DFT results

At the MACE-MPA-0 (machine-learned potential) level, ZrPtP2Cl2 (P2/m) shows a volume of 20.9 Å^3/atom. According to DFT-PBEsol, BaO2SeSn (P4/mmm) has a volume of 19.1 Å^3/atom. According to rev-vdW-DF2, NiPS3 (C2/m) (+1% (001) biaxial strain) has a volume of 18.4 Å^3/atom. At the DFT (r2SCAN) level, GeO8Sn3 (Immm) (ε_biax = +1.5% in the (100) plane, all other strains zero) shows a theoretical band gap of 1.45 eV. According to PBE+D3(BJ), LiInO2 (lithium indium oxide) (R-3m) (-1.5% [0001] uniaxial strain) has a lowest zone-centre optic mode frequency (negative when imaginary) of 144.9 cm-1. According to GFN1-xTB (tight binding), As2In3P (I-4m2) has an energy relative to the ordered C2221 structure of 2.958 meV per atom. According to PBE+D3(BJ), InGaTe2 (indium gallium telluride) (R3m) (remark: doubtful: the gap is so narrow that the bands may be crossed or inverted) has a theoretical band gap of 0.07 eV. In experiments on O3PbTi (P4mm), the volume is 12.68 Å³/atom (298 K, diffraction). According to DFT-PBE, tetragonal O3PbTi has a volume of 14.1 Å^3/atom. At the RPBE level, an ultrathin sheet of Sc2Se2Te (using the Ga2Se2Te cell parameters) shows an EA of 4.51 eV. At the MACE-MPA-0 (machine-learned potential) level, B2NP (P-4m2) (remark: doubtful: it relaxed to a cell whose proportions differ from the given one's by over 8%; without LO-TO splitting) shows a highest phonon wavenumber at q = 0 (without LO–TO splitting) of 607 cm-1. At the GFN1-xTB (tight binding) level, Ti2CN (P3m1) (-1.2% uniaxial strain along [0001]) shows a volume of 9.5 Å^3/atom. At the rev-vdW-DF2 level, InI (indium iodide) (Cmcm) shows a VRH shear modulus G of 9.05 GPa, an aggregate Young's modulus Y (VRH) of 22.89 GPa and a Poisson's ratio (Voigt–Reuss–Hill average) of 0.265. According to HSEsol, Ba2ZrPbO6 (P4/mmm) has a theoretical lowest direct band-gap energy E_dir of 1.783 eV. At the MEAM (force field) level, Fe4Co3 (R3) (at 10 GPa) shows a volume of 11.1 Å^3/atom. According to r²SCAN+rVV10, TiIr2PtSi4 (Pm) has a volume of 15.1 Å^3/atom. According to DFT (r2SCAN), NaMnVF6 (sodium manganese vanadium fluoride) (P4_2nm) (ε_biax = +1% in the (001) plane, all other strains zero) has a net spin moment of 0.78 μB per atom. At the DFT (LDA) level, Hg2SnSe4 (mercury tin selenide) (I-4) (-1% (001) biaxial strain) shows a strain energy per atom of 1.002 meV per atom and an avg. in-plane stress (+ = tension) of -0.585 GPa. According to DFT-PBEsol, RhCo intermetallic (R-3m) has a volume of 12.1 Å^3/atom. According to mBJ, Sn2GeSiO8 (C2) has a theoretical band gap of 4.79 eV. Experimentally, unstrained TiO2 (anatase, I41/amd) has a hole mass of 0.8 m_e. According to DFT-PBE, TiO2 (titanium oxide) (P2_1/c) (using the ZrO2 cell parameters) has a harmonic average of the effective mass of holes over crystal directions of 1.485 mₑ. According to DFT-PBE, WTiC (tungsten titanium carbide) (Pna2_1) (+0.75% (001) biaxial strain) has a lattice parameter along the a axis of 5.297 Å, a b lattice parameter of 6.081 Å, a unit-cell edge length c of 4.746 Å, a mass density of 10.59 g/cm³, an average nearest-neighbor distance ⟨dNN⟩ of 2.116 Å and a shortest W–neighbor distance in the first coordination shell of 2.112 Å. At the DFT (r2SCAN) level, Cd5S3Se3Zn (P3m1) (+0.5% (0001) biaxial strain) shows a (0001) out-of-plane strain of -0.434 %. Measurements on MnS4Sb2 (C2/m) find a = 12.747, b = 3.799, c = 15.106 Å (single crystal, single-crystal X-ray diffraction, on the paper's own axes). Measurements on unstrained MnS4Sb2 (Pnma) find a density of 4.512 g/cm³ (single crystal, 295 K, X-ray density, single-crystal X-ray diffraction). According to r²SCAN+rVV10, monoclinic MnS4Sb2 (C2/m) (-0.75% (001) biaxial strain) has a lattice parameter along the a axis of 12.47 Å, a b lattice parameter of 3.773 Å, a unit-cell edge length c of 15.17 Å, a mass density of 4.335 g/cm³, an average nearest-neighbor distance ⟨dNN⟩ of 2.514 Å and a shortest Mn–neighbor distance in the first coordination shell of 2.501 Å. According to DFT-PBEsol, Ge2IrPt3Si2 (Pm) has a mass density of 13.31 g/cm³, an average nearest-neighbor distance ⟨dNN⟩ of 2.440 Å, a lattice parameter along the a axis of 5.588 Å, a b lattice parameter of 3.627 Å, a unit-cell edge length c of 6.027 Å and a β angle of the conventional unit cell of 90.31 °. According to rSCAN, WCrN (tungsten chromium nitride) (P4/nmm) (uniaxial ε_[110] = +2%, ε⊥ = 0) has a D(E) averaged from about 0.2 eV below to about 0.2 eV above EF of 0.448 states/eV per atom. At the DFT-PBE level, Sn7Ge (tin germanide) (P-43m) (ε_biax = +1.5% in the (110) plane, all other strains zero) shows a D(E) averaged from about 0.2 eV below to about 0.2 eV above EF of 0.109 states/eV per atom, a strain energy per atom of 4.344 meV per atom and an avg. in-plane stress (+ = tension) of 1.275 GPa. According to GW (G0W0 from PBE), CaMg2As2 (calcium magnesium arsenide) (P-3m1) (+0.8% (0001) biaxial strain) has a theoretical lowest direct band-gap energy E_dir of 2.205 eV. According to SevenNet-0 (machine-learned potential), Cs2SnCdI6 (cesium tin cadmium iodide) (P4/m) (+1.5% (100) biaxial strain) has a volume of 47.2 Å^3/atom. At the DFT-PBEsol level, Cd6S3Se2Te (P2/m) shows a mean Cd-site bond distance (CN = 6) of 2.822 Å. According to PW91, K2TaNbO6 (P-31c) (remark: doubtful: it includes the strain energy of another functional's geometry) has an E_form of -2.71 eV/atom. At the hybrid DFT (HSE06) level, HfZr3O8 (hafnium zirconium oxide) (P-42m) (-3% (110) biaxial strain) shows a theoretical band gap of 5.68 eV. At the DFT-PBE level, MgCdSSe (P3m1) (-1.6% biaxial strain in the (10-10) plane) shows a unit-cell edge length c of 6.755 Å, a mass density of 3.966 g/cm³, an average nearest-neighbor distance ⟨dNN⟩ of 2.538 Å, a shortest Cd–neighbor distance in the first coordination shell of 2.551 Å, a d_max from Cd to its first coordination shell of 2.628 Å and a (10-10) out-of-plane strain of 1.642 %.